First-principles data

With PBEsol, we obtain for hexagonal MoAl2 (#191) an elastic stiffness coefficient c13 of 79.80 GPa, an elastic stiffness coefficient c33 of 380.3 GPa, an elastic stiffness coefficient c44 of 63.54 GPa, a Drude plasma energy ħω_p averaged over directions of 4.990 eV, a bare in-plane plasma frequency ωp,ab of 4.890 eV and a c-axis Drude plasma frequency of 5.185 eV.
Calculations on tetragonal RhCuAl2 (#123) with PBEsol yield an elastic stiffness coefficient c13 of 143.5 GPa, an elastic stiffness coefficient c33 of 205.3 GPa, an elastic stiffness coefficient c44 of 111.1 GPa, a Drude plasma energy ħω_p averaged over directions of 6.015 eV, a bare in-plane plasma frequency ωp,ab of 5.456 eV and a c-axis Drude plasma frequency of 7.001 eV.
With PBEsol, we obtain for tetragonal Ag2InAu (#123) an elastic stiffness coefficient c13 of 95.78 GPa, an elastic stiffness coefficient c33 of 135.1 GPa, an elastic stiffness coefficient c44 of 34.02 GPa, a Drude plasma energy ħω_p averaged over directions of 8.315 eV, a bare in-plane plasma frequency ωp,ab of 8.541 eV and a c-axis Drude plasma frequency of 7.844 eV.
As measured, BP (F-43m) at ambient pressure has a Poisson's ratio of 0.19. With PBEsol, we obtain for wurtzite boron phosphide (under 4 GPa pressure) an elastic stiffness coefficient c13 of 37.27 GPa, an elastic stiffness coefficient c33 of 493.1 GPa, an elastic stiffness coefficient c44 of 136.1 GPa, a Poisson's ratio (Voigt–Reuss–Hill average) of 0.150, a polycrystalline longitudinal sound velocity of 11.54 km/s and a polycrystalline shear wave velocity of 7.405 km/s.
Calculations on tetragonal dinickel silicide (#139) with PBEsol yield an elastic stiffness coefficient c13 of 171.4 GPa, an elastic stiffness coefficient c33 of 206.5 GPa, an elastic stiffness coefficient c44 of 78.11 GPa, a Poisson's ratio (Voigt–Reuss–Hill average) of 0.378, a polycrystalline longitudinal sound velocity of 6.137 km/s and a polycrystalline shear wave velocity of 2.716 km/s.
Calculations on tetragonal In2AlPAs2 (#119) with PBEsol yield an elastic stiffness coefficient c13 of 50.32 GPa, an elastic stiffness coefficient c33 of 92.26 GPa, an elastic stiffness coefficient c44 of 42.70 GPa, a Poisson's ratio (Voigt–Reuss–Hill average) of 0.285, an empirically estimated Vickers hardness of 4.901 GPa and a polycrystalline longitudinal sound velocity of 4.757 km/s.
Calculations on rhombohedral LiYS2 (#166) with PBEsol yield an elastic stiffness coefficient c13 of 25.39 GPa, an elastic stiffness coefficient c33 of 77.51 GPa, an elastic stiffness coefficient c44 of 24.46 GPa, a Poisson's ratio (Voigt–Reuss–Hill average) of 0.242, a polycrystalline longitudinal sound velocity of 5.328 km/s and a polycrystalline shear wave velocity of 3.107 km/s.
With PBEsol, we obtain for TaNb (P4/nmm) an elastic stiffness coefficient c13 of 152.1 GPa, an elastic stiffness coefficient c33 of 281.0 GPa, an elastic stiffness coefficient c44 of 43.02 GPa, a Drude plasma energy ħω_p averaged over directions of 8.396 eV, a bare in-plane plasma frequency ωp,ab of 8.293 eV and a c-axis Drude plasma frequency of 8.599 eV.
As measured, Mg (P63/mmc) has a C13 of 21.4 GPa (hexagonal, single crystal, 298 K), a C33 of 61 GPa (hexagonal, single crystal, 298 K, adiabatic) and a C44 of 16.4 GPa (experimental value quoted from the AIP Handbook). Calculations on hcp magnesium (#194) with PBEsol yield an elastic stiffness coefficient c13 of 21.29 GPa, an elastic stiffness coefficient c33 of 68.47 GPa, an elastic stiffness coefficient c44 of 18.84 GPa, a Drude plasma energy ħω_p averaged over directions of 7.737 eV, a bare in-plane plasma frequency ωp,ab of 7.543 eV and a c-axis Drude plasma frequency of 8.111 eV.
With PBEsol, we obtain for rhombohedral ordered AlP0.25As0.75 (#160) an elastic stiffness coefficient c13 of 40.09 GPa, an elastic stiffness coefficient c33 of 146.9 GPa, an elastic stiffness coefficient c44 of 36.00 GPa, a Poisson's ratio (Voigt–Reuss–Hill average) of 0.271, an empirically estimated Vickers hardness of 6.170 GPa and a polycrystalline longitudinal sound velocity of 6.198 km/s.
Calculations on tetragonal TaCo2Al (#123) with PBEsol yield an elastic stiffness coefficient c13 of 162.9 GPa, an elastic stiffness coefficient c33 of 328.7 GPa, an elastic stiffness coefficient c44 of 125.5 GPa, a Drude plasma energy ħω_p averaged over directions of 5.233 eV, a bare in-plane plasma frequency ωp,ab of 5.043 eV and a c-axis Drude plasma frequency of 5.594 eV.
With rev-vdW-DF2, we obtain for Ge2STe (R3m) (-0.75% biaxial strain in the (0001) plane) an elastic stiffness coefficient c13 of 25.44 GPa, an elastic stiffness coefficient c33 of 41.74 GPa, an elastic stiffness coefficient c44 of 38.10 GPa, a strain energy per atom of 0.823 meV per atom, an average in-plane stress (tensile positive) of -0.750 GPa and a Poisson's ratio (Voigt–Reuss–Hill average) of 0.226.
Calculations on tetragonal WIr2Ti (#123) with PBEsol yield an elastic stiffness coefficient c13 of 213.3 GPa, an elastic stiffness coefficient c33 of 456.8 GPa, an elastic stiffness coefficient c44 of 131.7 GPa, a Drude plasma energy ħω_p averaged over directions of 6.546 eV, a bare in-plane plasma frequency ωp,ab of 6.721 eV and a c-axis Drude plasma frequency of 6.182 eV.
Calculations on VB2 (P6/mmm) (on the lattice of TaB2) with r²SCAN yield an elastic stiffness coefficient c13 of 33.44 GPa, an elastic stiffness coefficient c33 of 230.8 GPa, an elastic stiffness coefficient c44 of 108.7 GPa, a Drude plasma energy ħω_p averaged over directions of 5.278 eV, a bare in-plane plasma frequency ωp,ab of 4.915 eV and a c-axis Drude plasma frequency of 5.938 eV.
With PBEsol, we obtain for tetragonal ordered Sc0.5In0.5N (#115) an elastic stiffness coefficient c13 of 122.8 GPa, an elastic stiffness coefficient c33 of 165.9 GPa, an elastic stiffness coefficient c44 of 60.85 GPa, a Poisson's ratio (Voigt–Reuss–Hill average) of 0.359, a polycrystalline longitudinal sound velocity of 6.154 km/s and a polycrystalline shear wave velocity of 2.887 km/s.
Calculations on Al2AsP (R-3m) with PBEsol yield an elastic stiffness coefficient c13 of 70.22 GPa, an elastic stiffness coefficient c33 of 150.5 GPa, an elastic stiffness coefficient c44 of 57.88 GPa, a Drude plasma energy ħω_p averaged over directions of 5.460 eV, a bare in-plane plasma frequency ωp,ab of 5.583 eV and a c-axis Drude plasma frequency of 5.207 eV.